{"formula": "Sr₄GeSi₃O₈(OH)₈", "sg": "P2", "xc": "fully quasi-harmonic phonons in HSE06 (with r2SCAN's k-mesh correction)", "HSE06 fully quasi-harmonic mean linear CTE at room temperature [ppm/°C]": 13.2}
{"formula": "2H-SiC", "xc": "fully quasi-harmonic phonons in HSE06 (with r2SCAN's k-mesh correction)", "HSE06 fully quasi-harmonic mean linear CTE at room temperature [ppm/°C]": 2.2, "lab value": "SiC (α, P63mc): linear thermal expansion coefficient 4 10⁻⁶/K (ceramic, 298 to 973 K, sintered)"}
{"formula": "ScAlO3 perovskite", "sg": "Pnma", "xc": "fully quasi-harmonic phonons in HSE06 (with r2SCAN's k-mesh correction)", "HSE06 fully quasi-harmonic mean linear CTE at room temperature [ppm/°C]": 7.5, "lab value": "linear thermal expansion coefficient 9 10⁻⁶/K (283 to 1373 K, high-temperature X-ray powder diffraction)"}